First-principles data

Within PBE+D3(BJ), AlB3N3Sb [P3m1, no. 156] is found to have a V/N of 9.6 Å³/atom.
Within DFT (PBEsol), a 2D sheet of Bi2PbTe4 is found to have an IP of 5.38 eV.
Within DFT (PBEsol), HfTi3O8 [Cm] (+2.4% biaxial strain in the (010) plane) is found to have a largest Hf–ligand distance in the first coordination shell of 2.260 Å and a perpendicular strain ε⊥ along the (010) normal of -1.879 %.
Within SevenNet-0 (machine-learned potential), zinc-blende CdTe [F-43m] is found to have a Hill-averaged shear modulus GH of 10.02 GPa, an aggregate Young's modulus Y (VRH) of 27.39 GPa, a C11 of 42.66 GPa, a C12 of 30.12 GPa, a C44 of 13.72 GPa and a ν (Hill average) of 0.367. As measured, it has a shear modulus of 14 GPa (polycrystal, 298 K), a Young's modulus of 36.5 GPa (polycrystal, 298 K, hot-pressed), a C11 of 53.8 GPa (zinc blende, 298 K), a C12 of 37.4 GPa (zinc blende, 298 K), a C44 of 20.95 GPa (zincblende) and a Poisson's ratio of 0.41 (zincblende).
alpha-lithium iodate (+2% biaxial strain parallel to (0001)) was studied in DFT (PBE), where its calculated bandgap energy equals 3.73 eV. Experimentally, unstrained LiIO3 (P63) has a band gap of 4.37 eV (room-temperature experimental gap).
A 2D sheet of gallium selenide was studied in DFT (PBE), where its IP equals 5.80 eV.
Within MACE-MPA-0 (machine-learned potential), cesium dichloroiodide [R-3m, no. 166] (remark: without LO-TO splitting) is found to have a highest Γ-point phonon frequency of 258 1/cm.
LiNiO7P2 [C2, no. 5] (+1.6% biaxial strain parallel to (100)) was studied in r2SCAN meta-GGA, where its unit-cell edge length a equals 6.521 Å, its b lattice parameter equals 8.023 Å, its c-axis length equals 4.509 Å, its theoretical density equals 3.529 g cm⁻³, its mean nearest-neighbor separation equals 1.605 Å and its distance from nickel to the closest atom in its first coordination shell equals 1.902 Å.
Ni2GeSi [Pmc21] (+2.25% shear strain between [010] and [001]) was studied in PET-MAD-S 1.6 (machine-learned potential), where its strain energy per atom equals 2.528 meV/atom and its shearing stress (τ) equals 2.843 GPa.
Within GLLB-SC, Ge2SSe [P2_1/m, no. 11] (uniaxial strain ∥ [100]: -2.4%, transverse dimensions constant) is found to have a calculated smallest direct gap of 1.592 eV. As measured, unstrained Ge2SSe (alloy, Pnma) has a smallest direct gap of 1.38 eV (polarised absorption and photoreflectance).
CdS3Zn2 [R3, no. 146] (+2% biaxial strain parallel to (0001)) was studied in DFT (PBE), where its calculated smallest direct gap equals 1.543 eV.
Al3AsP2 [P3m1, no. 156] was studied in DFT-LDA, where its V/N equals 20.8 Å³/atom.
Within DFT (PBE), As2CoMnV2 [R3m, no. 160] (-1.5% biaxial strain parallel to (11-20)) is found to have a perpendicular strain ε⊥ along the (11-20) normal of 1.279 %.
Within DFT (PBE), ilmenite NiO3Ti is found to have a V/N of 10.3 Å³/atom. In experiments on it, the volume is 10.08 Å³/atom (diffraction).
Within vdW-DF-cx, CaPb2Zr3O9 [Amm2] (+1% uniaxial strain along [010]) is found to have a calculated smallest direct gap of 3.368 eV.
CrTeO6 [P4mm] (at 20 GPa) was studied in WC (remark: doubtful: the gap is so narrow that the bands may be crossed or inverted), where its calculated bandgap energy equals 0.10 eV.